| compound | space group | system | functional | remark | volume per atom [Å^3/atom] | lab value |
|---|---|---|---|---|---|---|
| CrRb2F6 | Fm-3m | - | revTPSS | - | 18.0 | volume = 17.20 Å³/atom (diffraction) |
| Pb2SSe | P3m1 | - | PET-OMat-S (machine-learned potential) | - | 35.2 | - |
| Ni3RuGe3Si | Pm | biaxially strained by -2.4% in the (001) plane | SevenNet-0 (machine-learned potential) | - | 13.5 | - |
| BST 50/50 | Amm2 | biaxially strained by -1.5% in the (001) plane | rigid-ion Morse (force field) | doubtful | 12.3 | - |
| CrLaGe3 | P6_3/mmc | biaxially strained by -3% in the (0001) plane | r2SCAN+rVV10 | doubtful | 18.4 | unstrained CrLaGe3 (P63/mmc): volume = 19.20 Å³/atom (295 K, diffraction) |
| RuCoNiSi6 | P3m1 | +2% biaxial strain in the (0001) plane | PET-OMat-S (machine-learned potential) | - | 14.1 | - |
| MnSr2S4 | I4/mmm | biaxially strained by +3.6% in the (001) plane | PET-OMat-S (machine-learned potential) | - | 24.0 | - |
| NiRu2HfSi4 | Pm | [001] axis strained uniaxially by -0.5% | r2SCAN | - | 14.3 | - |